First-principles data

* Sc2CuInO4 (P-6m2, No. 187), keeping the InCuGa2O4 lattice: PBE elastic stiffness coefficient c11 294.2 GPa, elastic stiffness coefficient c12 118.5 GPa, elastic stiffness coefficient c13 122.4 GPa, elastic stiffness coefficient c33 475.0 GPa, elastic stiffness coefficient c44 14.35 GPa
* AgIn2 (R3m): SCAN N(E) within ~0.2 eV of E_F 0.366 states/eV per atom
* ilmenite NiTiO3 (R-3), +2.4% biaxial strain in the (0001) plane: PBE net magnetization 0.4 μB per atom [observed: unstrained NiTiO3 (R-3): saturation moment per atom 0.446 μB (in a saturating field, 1.5 K, pulsed-field magnetisation)]
* TaNbGe2Si2 (Cm): PET-OMAD-S (machine-learned potential) volume per atom 15 Å3/atom
* rock salt NaF, biaxial ε_∥ = +2%, (001) plane: r2SCAN calculated density 2.823 g/cm3, ⟨d_NN⟩ 2.272 angstrom, distance from sodium to the closest atom in its first coordination shell 2.272 angstrom, longest Na bond length in the first coordination shell 2.331 angstrom, strain perpendicular to the (001) plane -0.595 % [observed: unstrained NaF (villiaumite, cubic, Fm-3m): density 2.79 g/cm³]
* GaS, sheet, +0.8% uniaxial strain in its plane, at right angles to a shortest lattice vector: PBE lowest zone-centre optic mode frequency (negative when imaginary) 68.27 1/cm
* TaMo2S5Se, sheet: PBE N(E) within ~0.2 eV of E_F 0.340 states/eV per atom
* ilmenite-type NbLiO3: PBEsol a-axis length 5.195 angstrom, c-axis lattice parameter 14.18 angstrom, calculated density 4.445 g/cm3, ⟨d_NN⟩ 1.936 angstrom, distance from oxygen to the closest atom in its first coordination shell 1.886 angstrom, longest O bond length in the first coordination shell 2.239 angstrom [observed: a = 5.212, c = 14.356 Å (powder, Powder X-ray Rietveld refinement); NbLiO3 (trigonal, R3c): density 4.64 g/cm³ (X-ray density)]
* NiPd (Pmmn, No. 59), FM ordering: PBE ΔH_f 0.0 eV per atom
* FeAgO2 (Cmcm, No. 63), +3% uniaxial deformation along [100], cell otherwise fixed: PBE (remark: doubtful) σ (uniaxial, tension positive) 4.902 GPa
* cubic K3Sb (Fm-3m): PBEsol lowest zone-centre optic mode frequency (negative when imaginary) 61.96 1/cm
* HfTa3C4 (Pm-3m): r2SCAN bulk modulus B 317 GPa
* Zn2Be2S3Se (P3m1, No. 156): revPBE average electron effective mass 0.24 m_0
* AlIn3Sc2N6 (Amm2, No. 38), -3% uniaxial deformation along [010]: PET-MAD-S 1.6 (machine-learned potential) volume per atom 11 Å3/atom
* tetragonal TiMg2O4, under biaxial strain of -4.5% in the (001) plane, other dimensions fixed: PET-OMat-S (machine-learned potential) energy difference ΔE with respect to the unstrained lattice 49.23 meV/atom, average in-plane normal stress (+ tensile, − compressive) -17.37 GPa
* Zr3GeO8 (Pmm2, No. 25): rigid-ion Morse (force field) (remark: doubtful: it relaxed to a cell whose proportions differ from the given one's by over 8%; without LO-TO splitting) highest phonon wavenumber at q = 0 (without LO–TO splitting) 1085 1/cm
* Ru2LaKO6 (P4/mmm, No. 123): HSEsol calculated E_gap 0.0 eV
* Cr4BiLiO8 (Imm2, No. 44): r2SCAN net magnetization 0.0 μB per atom
* SnGeS3Se (P1, No. 1): optB86b-vdW (remark: doubtful: it includes the strain energy of another functional's geometry) ΔH_f -0.4 eV per atom
* zinc blende BN: GW (G0W0 from PBE) calculated smallest valence-to-conduction band gap at the same k-point 11.03 eV [observed: BN (hexagonal (h-BN), P63/mmc): smallest direct gap 6.4 eV (film, 300 K, photocurrent spectroscopy)]
* perovskite CdCsF3: HSE06@PBE calculated smallest valence-to-conduction band gap at the same k-point 6.327 eV
* NbSi5C3Ge3 (P3m1, No. 156), biaxial ε_∥ = +2.4%, (0001) plane: PBE a-axis length 3.554 angstrom, c-axis lattice parameter 18.14 angstrom, calculated density 4.077 g/cm3, ⟨d_NN⟩ 2.082 angstrom, distance from carbon to the closest atom in its first coordination shell 1.864 angstrom, longest C bond length in the first coordination shell 2.124 angstrom
* GaAuSSe (Pmm2, No. 25): PET-OMat-S (machine-learned potential) (remark: doubtful: it includes the strain energy of another functional's geometry) ΔH_f 0.0 eV per atom
* NaSnP (P63mc): r2SCAN+D3(BJ) Hill-averaged shear modulus G_H 23.87 GPa, Hill-averaged Young's modulus 58.84 GPa, elastic stiffness coefficient c11 91.67 GPa, elastic stiffness coefficient c12 21.26 GPa, elastic stiffness coefficient c13 17.71 GPa